DFT (r2SCAN) run on Ag24Mg7SnF48 [P-1, No. 2] finished: volume per atom = 13.4 Å³ per atom
DFT (r2SCAN) run on Ru4Al3B2 [P4/mmm, No. 123] finished: enthalpy of formation = -0.64 eV atom⁻¹
r2SCAN+rVV10 run on thorium digermanide (ThGe2) [Cmmm, No. 65] finished: enthalpy of formation = -0.69 eV atom⁻¹
DFT (r2SCAN) run on HfMnGe [P-62m, No. 189] finished: modulus of rigidity = 82 GPa, Young's modulus = 202 GPa
hybrid DFT (HSE06) run on Be2Ge2AsP3 [C2] finished: calculated minimum direct band gap = 1.79 eV
DFT (r2SCAN) run on Ca3Al3N5 [P-1, No. 2], neutral Al vacancy, Al-rich finished: formation energy = 7.76 eV
r2SCAN+rVV10 run on LaRuSi3 [I4mm] finished: density ρ = 5.99 g/cm^3, E_compound − E_competing phases = 3 meV atom⁻¹, cohesive energy Ec = 5.82 eV atom⁻¹, total DOS at the Fermi energy = 0.36 per eV per atom
RPBE run on Hf2CN(10-14) surface [R-3m, No. 166] finished: RPBE ΔE_ads(*O) = 0.172 eV
HSE06+D3 run on orthorhombic cadmium diphosphide finished: volume per atom = 22.4 Å³ per atom; vs expt.: volume = 23.07 Å³/atom (diffraction)
r2SCAN+rVV10 run on Sc30Sb6NTe30 [P1], no spin finished: volume per atom = 26.8 Å³ per atom
r2SCAN+rVV10, harmonic run on CdAu2SnSeS3 [Cm] finished: lowest zone-center optical phonon frequency from r2SCAN (imaginary modes shown as negative) = 14 1/cm, r2SCAN maximum zone-center phonon frequency without the nonanalytic correction = 358 1/cm, min. cell-doubling phonon freq. (r2SCAN, imaginary as negative) = 6 1/cm, phonon ω_min (r2SCAN, negative if imaginary, else 0) = 0 1/cm, highest r2SCAN phonon frequency = 364 1/cm, mode-averaged phonon frequency ω_avg from the r2SCAN meta-GGA = 154 1/cm
the study of adsorption in HSE06+D4 (starting from r2SCAN's structures) run on Zr5GeSb3 [P63/mcm], (10-10) surface finished: adsorption energy of oxygen from HSE06 with the D4 dispersion correction = -2.41 eV
DFT (r2SCAN) run on GaIr2O6 [P321], (21-30) surface finished: surface energy γ = 1.97 J/m2
DFT (r2SCAN) run on BaPbSi2O6 [P2_1, No. 4] finished: calculated band gap = 4.27 eV
GW (G₀W₀@r2SCAN) run on Mg15SnSe8S8 [Fmm2, No. 42], start: r²SCAN finished: calculated band gap = 3.00 eV
DFT (r2SCAN) run on Ta11Ir4 [P4_2/mnm, No. 136] finished: volume per atom = 17.0 Å³ per atom
r2SCAN+rVV10 run on HfZrTc2(311) surface [Fm-3m, No. 225] finished: electron work function = 3.66 eV
DFT (r2SCAN) run on Mg5NbRh6 [Cmmm] finished: enthalpy of formation = -0.60 eV atom⁻¹
a hybrid's calculation of manganese's light (HSE06 ΔSCF on r2SCAN+U's structure, scaled to measurement) run on ZnGaAlO4 [Imma, No. 74] finished: photon energy of Mn(II) emission = 2.406 eV
r2SCAN+rVV10 run on samarium sesquitelluride (Sm2Te3) [Immm, No. 71] finished: enthalpy of formation = -1.67 eV atom⁻¹
DFT (r2SCAN) run on BeAl2GeN4 [I-42m, No. 121] finished: volume per atom = 9.9 Å³ per atom
rev-vdW-DF2 run on La2SbI2 [R-3m, No. 166] finished: enthalpy of formation = -1.43 eV atom⁻¹
r2SCAN+rVV10 run on Rb2Pt2Ge [R-3m, No. 166] finished: interlayer sliding barrier = 0.08 meV/Å², energy barrier for interlayer sliding at the more resistant gap if two exist = 0.08 meV/Å²
DFT (r2SCAN) run on Ti3Ni7 [C2/m, No. 12], P interstitial defect (remark: with the framework broken) finished: binding energy of a single interstitial P atom = -0.05 eV